Formula; Symmetry; Method; Remark; Result; observed
BrF6K; R-3m; HSE; -; calculated smallest direct gap 5.00 eV; -
As3KMn2Zn2; Pmmm; r²SCAN; -; ΔE_f -0.5 eV per atom; -
vacancy-ordered double perovskite Br6Rb2Te; Fm-3m; HSEsol; -; "calculated smallest direct gap 2.80 eV; calculated energy gap including spin-orbit interaction 2.37 eV; ρ 4.20 g/cm^3; energy relative to competing phases -64 meV/atom"; optical gap = 2.07 eV (powder, UV-visible absorption edge)
Cu2Hg2Se2IBr; P21; HSE06+D3; -; calculated band gap E_g 1.8 eV; -
SrTa2O6; P63/mcm; r²SCAN; -; "ρ 6.94 g/cm^3; E_coh 7.12 eV per atom"; -
ReRu4B5; Amm2; r²SCAN; -; atomic volume 10 Å^3/atom; -
BaLaMnO4; P4/mmm; r²SCAN; the magnetic order is undecided; "largest atomic magnetic moment 3.45 μ_B; spontaneous magnetization 0.03 T; magnitude of the spin polarisation of the Fermi-level density of states 18 %; E(lowest non-FM order) − E(FM) 0.0 meV per magnetic atom"; -
B2GdW; Pmmn; r²SCAN; -; "ρ 10.59 g/cm^3; E_coh 6.53 eV per atom; Fermi-level density of states 0.33 per eV per atom"; -